When Nb2ZrN3 (I4/mmm) is calculated with revTPSS, the volume is 11.3 Å³/atom.

We ran DFT-PBEsol on Hf2GeTiO8 (Pm) and found that its mean distance from the Ge site to its 7 nearest neighbours is 2.121 Å.

We ran EAM (force field) on NiCu3 (R-3m) and found that its volume is 11.6 Å³/atom.

When Zn3SSeTe (P3m1) (-3% equibiaxial strain in (11-20)) is calculated with DFT-PBE, the hole mass (harmonic mean over directions) is 0.270 m_e, the energy relative to the unstrained cell is 14.87 meV/atom and the mean in-plane stress, positive in tension is -3.058 GPa.

When AlTiCN (R3m) (on the lattice of InTiCN) is calculated with DFT-PBE, the mean distance to the nearest neighbour is 2.137 Å and the mean distance from the Al site to its 6 nearest neighbours is 2.269 Å.

We ran MACE-MPA-0 (machine-learned potential) on MgGeNAs (P3m1) and found that its formation energy is -0.40 eV/atom.

When WMoSe2Te2 (P-6m2) (+2.25% uniaxial strain along [1-100]) is calculated with rVV10, the energy relative to the unstrained cell is 4.764 meV/atom and the uniaxial stress, positive in tension is 2.797 GPa.

When Li4Ti2SiGeO10 (P-4m2) (+1.2% equibiaxial strain in (001)) is calculated with DFT-PBEsol, the volume is 10.5 Å³/atom.

We ran DFT-r2SCAN on Sc6YN7 (R-3m) (remark: doubtful: it includes the strain energy of another functional's geometry) and found that its formation energy is -2.16 eV/atom.

When V3PdCu3Zn (P4mm) is calculated with DFT (LDA), the density of states within about 0.2 eV of the Fermi level is 0.642 states/eV per atom.

When PtNiCu2Al4 (Pmmm) (+2% equibiaxial strain in (001)) is calculated with MACE-MPA-0 (machine-learned potential) (remark: doubtful: it relaxed to a cell whose proportions differ from the given one's by over 8%), the volume is 13.5 Å³/atom.

We ran DFT (LDA) on In4NAsSb2 (R3m) and found that its density of states within about 0.2 eV of the Fermi level is 0.217 states/eV per atom.

When W2SeTe3 (P-3m1) (at a pressure of 4 GPa) is calculated with SevenNet-0+D3(BJ) (machine-learned potential), the volume is 22.1 Å³/atom.

We ran PBE+U on Rb3HoV2O8 (P-3m1) and found that its lattice constant a is 6.072 Å and its lattice constant c is 8.009 Å.

When Ca6BiPbN2 (Fm-3m) is calculated with DFT-r2SCAN, the volume is 23.4 Å³/atom.

When BaIr2P2 (I4/mmm) is calculated with PET-OMAD-S (machine-learned potential), the volume is 19.5 Å³/atom. Experiment gives it a volume of 19.58 Å³/atom (diffraction).